First-principles data

Task: estimate the PBE0@PBE result for the (110) surface of HfS2 (I-42d) (7.8 Å film) (remark: doubtful: the cells may differ in a second way, such as a distortion that only some of them made, so their differences needn't come from the stated change).
Answer: VBM depth below vacuum 7.64 eV

Task: estimate the r²SCAN result for the intermetallic LaYAl6 (11-20) surface (P-6m2) (12.9 Å film).
Answer: work function Φ 3.65 eV

Task: estimate the r²SCAN result for a (010) slab of Al2InGa3Sb6 (aluminum indium gallium antimonide) (Cm) (19.7 Å film).
Answer: surface energy γ 0.60 J/m^2

Task: estimate the LDA result for Ge2SbGaTe5 (P3m1).
Answer: DOS within ~0.4 eV of EF 0.342 states/eV per atom

Task: estimate the LDA result for a 2D form of ScGe2SbSe5 (P3m1) (1 layer) (remark: doubtful).
Answer: EA 4.37 eV

Task: estimate the r²SCAN result for a thin film exposing the (10-10) face of potassium hexafluororhodate(IV) (about 10 Å thick, with Rb for the outermost K).
Answer: highest spin magnetic moment among all atomic sites 0.584 μ_B

Task: estimate the r²SCAN result for the chalcopyrite copper indium selenide (110) surface (8.3 Å film).
Answer: EA 4.37 eV
As measured, CuInSe2 (chalcopyrite, I-42d) has an electron affinity of 4.6 eV (p-type).

Task: estimate the GGA-PBE result for the delafossite silver aluminium oxide (11-20) surface (R-3m) (5.8 Å film).
Answer: EA 3.87 eV

Q: What does SevenNet-0 (machine-learned potential) give for gadolinium(III) nitride (Fm-3m)?
A: The mean atomic volume is 15.6 A^3/atom.
In experiments on GdN (Fm-3m), the volume is 15.62 Å³/atom (diffraction).

Q: What does GGA-PBE give for Ca3CO (Pm-3m)?
A: The unit cell dimension a is 4.528 Å, the density is 2.651 g/cc, the mean nearest-neighbour distance is 2.452 Å and the average distance between C and its 12 nearest neighbours is 3.202 Å.

Q: What does r²SCAN give for the (100) surface of Ni2InSb (Pmn21) (3.8 Å film) (remark: doubtful: it includes the strain energy of another functional's geometry)?
A: The surface energy γ is 0.95 J/m^2.

Task: estimate the PBE+D3(BJ) result for a neutral germanium self-interstitial in HfGeTe4 (Cmc21) (36-atom cell) (remark: doubtful).
Answer: net spin magnetic moment per cell 0.168 μ_B and highest spin magnetic moment among all atomic sites 0.013 μ_B

Task: estimate the GGA-PBE result for Fe2Pt3Co3 (P-4m2).
Answer: unit cell dimension a 3.743 Å and c lattice constant 7.487 Å

Q: What does LDA give for nitrogen on the oxygen site (next to 1 Ge and 2 Si) in ordered Ge0.5Si0.5O2 (Cmmm) (under +1% of biaxial strain in the (001) plane ({001} on the underlying tetragonal axes), 25% N)?
A: The calculated largest energy gap near the Fermi level is 1.544 eV and the calculated highest occupied to lowest unoccupied eigenvalue gap is 0.000 eV.

Q: What does GGA-PBEsol give for TaNbCN (P3m1)?
A: The unit cell dimension a is 2.978 Å and the c lattice constant is 5.702 Å.

Q: What does GGA-PBEsol give for intermetallic NiPt (R-3m)?
A: The DOS within ~0.2 eV of EF is 1.496 states/eV per atom, the Fermi velocity averaged over the Fermi surface is 3.290 10⁵ m/s, the spin polarization near the Fermi level is -62.64 % and the highest spin magnetic moment among all atomic sites is 0.755 μ_B.
Measurements on Ni0.5Pt0.5 (alloy, Fm-3m) find an ordered moment of 0.28 μB (for Ni, magnetic diffuse neutron scattering).

Q: What does GGA-PBE give for Hf2MoWO10 (hafnium molybdenum tungsten oxide) (Cm)?
A: The calculated energy gap is 0.45 eV.

Q: What does r2SCAN+rVV10 give for a neutral Te-on-Hf antisite in HfMoSe3Te (P3m1) (24-atom cell)?
A: The DOS within ~0.4 eV of EF is 0.267 states/eV per atom.

Task: estimate the PET-OMat-S (machine-learned potential) result for the rutile molybdenum(IV) oxide (001) surface (P42/mnm) (7.9 Å film) (remark: doubtful: the cells may differ in a second way, such as a distortion that only some of them made, so their differences needn't come from the stated change).
Answer: surface energy γ 1.72 J/m^2

Task: estimate the LDA result for a (110) slab of NbFeCoSi (niobium iron cobalt silicide) (F-43m) (6.2 Å film).
Answer: DOS within ~0.2 eV of EF 0.862 states/eV per atom and highest spin magnetic moment among all atomic sites 0.016 μ_B

Task: estimate the PW91 result for the (010) surface of Nb2O5 (Pmmn) (6.4 Å film).
Answer: EA 4.21 eV
In the lab, Nb2O5 (phase not stated) shows an electron affinity of 4.25 eV (from conduction band minimum versus vacuum).

Task: estimate the PET-OMat-S (machine-learned potential) result for bismuth on the germanium site in trigermanium tetranitride (I-43d) (1 in 12).
Answer: energy of substitution 3.83 eV

Q: What does LDA give for a 2D form of TiPBr (Pmmn) (2 layers)?
A: The work function Φ is 5.62 eV.

Q: What does HSE give for a sheet of Bi2TeSe2 (C2/m) (2 layers)?
A: The calculated energy gap is 0.86 eV.
Experiment gives bulk Bi2TeSe2 (alloy, R-3m) a band gap of 0.25 eV (ARPES at 10-80 K).